Simulation summary

1. (0001) C40 MoSi2 surface, 8.8 Å slab: DFT (PBEsol) workfunction 4.30 eV; vs observed: MoSi2 (I4/mmm): work function 4.5 eV
2. (110) Mo surface, 6.7 Å slab: DFT-LDA workfunction 5.26 eV; vs observed: work function 4.95 eV ((110) face)
3. (111) Nb3Sn surface in No. 221, 9.6 Å slab: DFT (PBEsol) workfunction 4.63 eV
4. (010) ordered Ta0.5Nb0.5P surface in No. 44, 8.3 Å slab: HSE06 hybrid DFT (remark: doubtful: the k-mesh, or the interpolation on it, may be too coarse) workfunction 4.83 eV
5. MoC, (10-10)-oriented slab, thickness ≈ 8 Å: DFT (PBE) workfunction 4.76 eV
6. (110) LiPd2Cu surface in No. 225, 10.6 Å slab: DFT (PBEsol) workfunction 4.49 eV
7. (11-20) TaInS2 surface in No. 187, 4.9 Å slab: DFT (PBEsol) workfunction 4.27 eV
8. (11-20) AlNbN2 surface in No. 166, 7.2 Å slab: DFT (PBE) workfunction 3.68 eV